## In7AsSb6 [#160], neutral vacancy on the Sb sublattice (V(Sb)) (site 4 of 6), simulation box of 42 atoms
WC results
density of states within about 0.4 eV of the Fermi level: 0.161 states/eV per atom

## FeTi2O5 [P-1], S substituting for O (next to 2 Fe and 2 Ti), 1 in 20
r2SCAN meta-GGA results
lattice constant a: 5.240 Å
lattice constant b: 5.681 Å
lattice constant c: 7.139 Å
mean distance from the doped site to its 4 nearest neighbours: 2.331 Å
change in volume per atom: 3.758 %

## SrNi2In2 [#12]
PBEsol+DMFT results
largest lasting moment of a d shell in the paramagnet: 0.089 μB
largest instantaneous moment of a d shell: 0.951 μB
mass enhancement of the quasiparticles: 1.304

## YbNi4P2 [#136]
HSE06 hybrid DFT results
density of states within about 0.4 eV of the Fermi level: 0.510 states/eV per atom

## α-SrSiO3, substitutional Ni impurity at the Si site (Ni(Si)) (site 2 of 2), site fraction 1/6
r2SCAN meta-GGA results
computed widest gap near the Fermi level: 2.938 eV
computed gap between filled and empty levels: 1.003 eV

## NbIr3 [Pm-3m], Pd substituting for Ir, 1 in 24
DFT (PBEsol) results
density of states within about 0.4 eV of the Fermi level: 0.424 states/eV per atom

## Ba2MgSeO6(110) slab [#225], film thickness 5.6 Å
DFT (PBEsol) results
electron affinity: 4.07 eV

## ThIrSi3 [#107], neutral antisite Si on the Ir sublattice (Si(Ir)), 25-site supercell, all Δμ = 0 relative to the elemental phases
r2SCAN meta-GGA results
formation energy: 4.40 eV

## 1T-TaS2
SCAN+rVV10 results
density of states within about 0.4 eV of the Fermi level: 0.447 states/eV per atom

## ordered CoIn0.2Al0.8(101) slab [#123], film thickness 5.6 Å
HSE06 hybrid DFT results
computed band gap: 0.00 eV

## V2Pt [Fmmm], (001) surface, 17.6 Å film
HSE06 hybrid DFT results
work function: 4.61 eV

## ordered GaP0.875As0.125 [#1], neutral vacancy on the Ga sublattice (V(Ga)) (site 5 of 8), 32-site supercell, all Δμ = 0 relative to the elemental phases
r2SCAN+D4 results
remark: doubtful: it includes the strain energy of another functional's geometry
formation energy: 4.86 eV

## Ca6Zn5Sn(100) slab [#71], film thickness 7.7 Å
DFT (PBEsol) results
surface energy: 0.76 J/m2

## Sn2MgO3 [#31]
HSE06 hybrid DFT results
computed band gap: 2.02 eV

## Ni3C(11-20) slab [#182], film thickness 11.3 Å
HSE06 hybrid DFT results
density of states within about 0.2 eV of the Fermi level: 0.380 states/eV per atom

## chalcopyrite ZnSnP2 [I-42d], Mo substituting for Sn, 1 in 10
r2SCAN meta-GGA results
net spin moment of the cell: 2 μB
largest spin moment on one atom: 1.260 μB

## ScAuO3 [#65], neutral Li at an interstitial site (Li(i)), simulation box of 30 atoms
DD-r2SCANH results
computed widest gap near the Fermi level: 2.238 eV
computed gap between filled and empty levels: 2.238 eV
net spin moment of the cell: 1 μB
largest spin moment on one atom: 0.541 μB

## BaCuSeF(100) slab [#129], film thickness 4.2 Å
vdW-DF2 results
remark: doubtful: it includes the strain energy of another functional's geometry
surface energy: 0.53 J/m2

## Mg2C [#225], substitutional Mn impurity at the Mg site (Mn(Mg)), site fraction 1/32
r2SCAN meta-GGA results
net spin moment of the cell: 5 μB
largest spin moment on one atom: 4.045 μB

## alpha-CdP2, substitutional W impurity at the Cd site (W(Cd)), site fraction 1/8
r2SCAN meta-GGA results
substitution energy: 2.82 eV

## Mg2ZnS2Se [Cmc21]
DFT-LDA results
formation energy: -1.22 eV/atom

## Mn5NiCo4 [P4/mmm]
r2SCAN meta-GGA results
volume: 11.7 Å³/atom

## AuCu2Zn [Pmmm]
PET-OMat-S (machine-learned potential) results
lowest optical phonon at the zone centre (negative if imaginary): 84.36 cm⁻¹

## CaCo4Cu3O12 [#204], substitutional Ti impurity at the Co site (Ti(Co)), site fraction 1/8
DFT (PBEsol) results
density of states within about 0.4 eV of the Fermi level: 0.603 states/eV per atom
spin polarisation near the Fermi level: -9.96 %
net spin moment of the cell: 1.351 μB
largest spin moment on one atom: 0.314 μB

## LiInS2 [#33]
HISS results
computed smallest direct gap: 3.833 eV
lab value: band gap = 3.57 eV (orthorhombic wurtzite-type (beta-NaFeO2 type), single crystal, 300 K, optical absorption edge)

## Y5ZrSb6(010) slab [#12], film thickness 19.3 Å
r2SCAN+SOC results
remark: doubtful: it includes the strain energy of another functional's geometry
surface energy: 1.10 J/m2

## CuZnP2O7 [#5], substitutional N impurity at the O site (N(O)) (site 1 of 4), site fraction 1/28
HSE06 hybrid DFT results
computed gap between filled and empty levels: 2.030 eV
net spin moment of the cell: 5 μB
largest spin moment on one atom: 0.818 μB

## YNi3 [C2/m], Ta substituting for Y (16-fold site), 1 in 9
HSE06 hybrid DFT results
remark: doubtful: the cells may be in different spin or electronic states, so their differences needn't come from the stated change
density of states within about 0.4 eV of the Fermi level: 0.379 states/eV per atom
spin polarisation near the Fermi level: -5.45 %
net spin moment of the cell: 8.201 μB
largest spin moment on one atom: 0.838 μB

## YBi3O4Se2 [#38]
r2SCAN meta-GGA results
hole mass (harmonic mean over directions): 0.547 m_e
energy of mixing from Bi2O2Se and Y2O2Se in the I4/mmm structure: 1.794 meV/atom

## ZrIrPtZn [#119], substitutional Nb impurity at the Zr site (Nb(Zr)), site fraction 1/8
DFT-LDA results
remark: doubtful: it includes the strain energy of another functional's geometry
substitution energy: 0.96 eV

## AgAlO2 [P63/mmc], V substituting for Al, 1 in 8
OFR2 results
net spin moment of the cell: 1.991 μB
largest spin moment on one atom: 1.734 μB

## Ca2Ni2GaC [#71]
DFT (PBEsol) results
bulk modulus: 84 GPa